HSE03 run on Bi2SSeTe, freestanding sheet finished: calculated E_gap = 1.67 eV
PBE+U run on Zn3InCrO6 (R3m) finished: cell parameter a = 3.345 Å, lattice parameter c = 42.18 Å
PBEsol run on β-trisilicon tetranitride, (0001) biaxial strain, ε_∥ = +2%, ε_⊥ = 0 finished: average nearest-neighbour interatomic distance = 1.757 Å, shortest Si nearest-neighbour distance = 1.756 Å, maximum first-shell bond length around silicon = 1.768 Å
r²SCAN+D3(BJ) run on AlB3P4 (C2/m) finished: V/N = 16.3 Å³/atom
MACE-MPA-0 (machine-learned potential) run on BiSbO3 (No. 148) finished: V/N = 17.0 Å³/atom
MACE-MPA-0 (machine-learned potential) run on In6PAs4Sb (No. 146), uniaxial strain ε = -0.5% along [1-100] finished: strain-induced change in total energy = 0.131 meV atom⁻¹, stress along the uniaxial loading direction (positive for tension) = -0.279 GPa
LDA run on BaZnOS (Cmcm) finished: formation enthalpy = -2.14 eV atom⁻¹
PBEsol run on scandium orthoniobate (No. 115), under an applied pressure of 12 GPa finished: cell parameter a = 3.433 Å, lattice parameter c = 5.014 Å, density = 5.672 g/cm^3, average nearest-neighbour interatomic distance = 1.995 Å
PET-MAD-S 1.6+D3(BJ) (machine-learned potential) run on Li2SrHfGe2 (P-62m), -1.2% uniaxial strain along [11-20] finished: strain-induced change in total energy = 0.762 meV atom⁻¹, stress along the uniaxial loading direction (positive for tension) = -1.070 GPa
LDA run on MoSeTe (P-6m2), +2.25% biaxial strain in the (0001) plane (remark: doubtful: the gap is so narrow that the bands may be inverted) finished: hole conductivity effective mass (directional harmonic mean) = 0.793 mₑ
PET-OMat-S (machine-learned potential) run on Al2NP (No. 156), (0001) biaxial strain, ε = -1.5% finished: strain-induced change in total energy = 3.948 meV atom⁻¹, average in-plane stress (tensile positive) = -2.864 GPa
PBE+U run on 2H-AgCoO2 (P63/mmc), +0.75% biaxial strain in the (0001) plane finished: V/N = 11.3 Å³/atom
r2SCAN run on Ag2MnAlF7 (No. 46) finished: magnetization M = 0.00 μB per atom
r2SCAN run on MgHg2Te3 (No. 119) finished: calculated E_g (direct) = 0.478 eV
Tersoff (force field) run on wurtzite SiGe (P63mc), -3% uniaxial strain along [11-20] finished: V/N = 20.9 Å³/atom
LDA run on Al4B4N7P (No. 25) finished: calculated E_gap = 1.45 eV
PBE run on TaW2N3 (No. 187), uniaxial strain ε = +2% along [0001] finished: D(E) averaged from about 0.4 eV below to about 0.4 eV above E_F = 0.391 states/eV per atom
PET-OMat-S (machine-learned potential) run on neodymium ferrite (No. 221), under an applied pressure of 15 GPa (remark: not the ground state) finished: V/N = 10.6 Å³/atom [lab value: NdFeO3 (Pnma) at ambient pressure: volume = 11.82 Å³/atom (293 K, diffraction)]
PBEsol run on MnP-type nickel monosilicide, (001) biaxial strain, ε_∥ = +1.6%, ε_⊥ = 0 finished: D(E) averaged from about 0.2 eV below to about 0.2 eV above E_F = 0.266 states/eV per atom, average in-plane stress (tensile positive) = 6.571 GPa
rVV10 run on InGa2P3 (I-4m2), -3.6% uniaxial strain along [100], other dimensions held finished: calculated E_gap = 1.02 eV
MACE-MPA-0 (machine-learned potential) run on ordered Ga0.625Al0.375N (No. 156) finished: formation enthalpy = -0.88 eV atom⁻¹
r2SCAN run on TiCrCN (R3m), on the lattice of TiWCN finished: D(E) averaged from about 0.2 eV below to about 0.2 eV above E_F = 0.340 states/eV per atom, average electron speed at the Fermi level = 3.381 10⁵ m/s, spin polarization P close to the Fermi level = 53.45 %, largest on-site spin moment = 2.349 Bohr magnetons
LDA run on LuSiGeTaO8 (No. 119) finished: calculated E_g (direct) = 3.650 eV
PBE run on CrNbS4 (Cmmm), spins ferromagnetic finished: D(E) averaged from about 0.4 eV below to about 0.4 eV above E_F = 0.475 states/eV per atom, spin polarization P close to the Fermi level = 35.01 %, largest on-site spin moment = 2.197 Bohr magnetons